Calculated properties

When Al9Ni2Zr3Si2 (I4/mmm) is calculated with DFT-r2SCAN, the incompressibility is 123 GPa, the modulus of rigidity (G) is 73 GPa and the Young modulus is 183 GPa. We ran r²SCAN+U fit to orders, mean field on VClF2 (Cc) (transition: Curie) and found that its mean-field T_C from exchange constants fitted to the energies of magnetic configurations is 83 K. We ran DFT-HSE06 on Li2BO2F (Pmc21) and found that its volume per atom is 9.6 A^3/atom. We ran DFT-r2SCAN on AlRbO2 (Fd-3m) and found that its calculated density is 3.71 g/cm^3, its E_hull (compound itself excluded from the hull) is 17 meV atom⁻¹ and its atomization energy per atom is 5.27 eV/atom. When Ta3WMoC4 (R3m) (no spin) is calculated with DFT-r2SCAN, the volume per atom is 11.6 A^3/atom. We ran r²SCAN+rVV10 on ZnSr2Sb2 (Pmma) and found that its total magnetic moment per atom is 0.00 μ_B/atom. We ran an optimally tuned hybrid with spin-orbit coupling on tetragonal AuCsBr3 perovskite and found that its calculated VBM–CBM gap is 1.68 eV. Experiment gives it an optical gap of 1.6 eV (distorted perovskite, optical reflectivity). When Fe2MnB3 (P21/c) is calculated with DFT-r2SCAN, the total magnetic moment per atom is 1.06 μ_B/atom. When Na3Co5F16 (P-1) is calculated with r²SCAN+U, the ΔH_f is -2.43 eV/atom. We ran DFT-r2SCAN on Ta4UN5 (R-3m) and found that its calculated density is 15.20 g/cm^3, its E_hull (compound itself excluded from the hull) is 83 meV atom⁻¹, its atomization energy per atom is 7.45 eV/atom and its DOS at the Fermi level is 0.36 per eV per atom. We ran DFT-PBE on YbTe (Fm-3m) and found that its volume per atom is 31.3 A^3/atom. Experimentally, it has a volume of 32.31 Å³/atom (diffraction). When CuSi2O5 (Imma) is calculated with DFT-r2SCAN, the calculated density is 2.13 g/cm^3, the E_hull (compound itself excluded from the hull) is 54 meV atom⁻¹ and the atomization energy per atom is 5.83 eV/atom. When perovskite VKF3 (Pm-3m) is calculated with r²SCAN+U+rVV10, the calculated minimum direct energy gap is 2.89 eV. We ran DFT-r2SCAN on LiNi8 (I4/mmm) and found that its largest atomic magnetic moment is 0.76 μ_B, its magnetic polarization J is 0.66 T, its absolute spin polarisation at the Fermi level is 78 % and its lowest energy among non-FM spin configurations, referenced to FM is 59.6 meV per magnetic atom. When PbLi2Cl6 (P-31c) is calculated with r²SCAN+rVV10, the total magnetic moment per atom is 0.00 μ_B/atom. When MnO (Pm-3m) is calculated with r²SCAN+U, the calculated density is 5.86 g/cm^3 and the E_hull (compound itself excluded from the hull) is 505 meV atom⁻¹. Experimentally, MnO (Fm-3m) has a density of 5.4 g/cm³ (298 K). We ran DFT-r2SCAN on CuAgSe (Cmcm) and found that its ΔH_f is -0.11 eV/atom. We ran DFT-r2SCAN on Na4O6 (I-4m2) and found that its largest atomic magnetic moment is 0.26 μ_B, its magnetic polarization J is 0.18 T, its absolute spin polarisation at the Fermi level is 100 % and its lowest energy among non-FM spin configurations, referenced to FM is 3 meV per magnetic atom. When Mn5Rb2O8 (C2) is calculated with DFT-r2SCAN (remark: the magnetic order is undecided), the largest atomic magnetic moment is 3.96 μ_B, the magnetic polarization J is 0.00 T and the lowest energy among non-FM spin configurations, referenced to FM is -98.8 meV per magnetic atom. We ran r²SCAN+rVV10 on Cr3RbAs3 (P21/m) (spin-restricted) and found that its volume per atom is 21.6 A^3/atom. We ran DFT-r2SCAN on Li2BaRh4Ge2 (P4/mmm) and found that its total magnetic moment per atom is 0.00 μ_B/atom. When Na2MgSe2 (Pbcn) is calculated with DFT-r2SCAN, the total magnetic moment per atom is 0.00 μ_B/atom. We ran DFT-r2SCAN on In2Zn2YbCa (P-3m1) and found that its volume per atom is 23.4 A^3/atom. We ran the RPA on formation and cohesion (on PBEsol's orbitals) on ordered Zr0.5Ti0.5As (P63mc) (remark: from hcp Zr, hcp Ti and grey As) and found that its RPA formation energy is -1.12 eV/atom. When AgScTe2 (I-42d) is calculated with DFT-HSE06, the calculated minimum direct energy gap is 2.46 eV, the calculated density is 4.93 g/cm^3 and the E_hull (compound itself excluded from the hull) is 151 meV atom⁻¹. We ran DFT-PBE on Nb3CoB4 (Immm) and found that its calculated density is 7.00 g/cm^3, its atomization energy per atom is 6.87 eV/atom and its DOS at the Fermi level is 0.27 per eV per atom. We ran DFT-HSE06 on SrHfF6 (P-31c) and found that its calculated VBM–CBM gap is 9.45 eV. We ran DFT-r2SCAN on Co3Li2Na3N3 (P-62m) and found that its calculated VBM–CBM gap is 0.10 eV. We ran DFT-r2SCAN on NiCeGe (P63/mmc) and found that its calculated VBM–CBM gap is 0.07 eV. When BiLa2LiI6 (Cm) is calculated with r²SCAN+D4, the total magnetic moment per atom is 0.00 μ_B/atom. When CrMgSb (P4/nmm) is calculated with r²SCAN+rVV10, the largest atomic magnetic moment is 3.59 μ_B, the magnetic polarization J is 0.00 T, the absolute spin polarisation at the Fermi level is 0.0 % and the lowest energy among non-FM spin configurations, referenced to FM is -329.9 meV per magnetic atom. When ReSrO3 (Pnma) is calculated with DFT-r2SCAN, the largest atomic magnetic moment is 1.18 μ_B, the magnetic polarization J is 0.00 T and the lowest energy among non-FM spin configurations, referenced to FM is -423 meV per magnetic atom.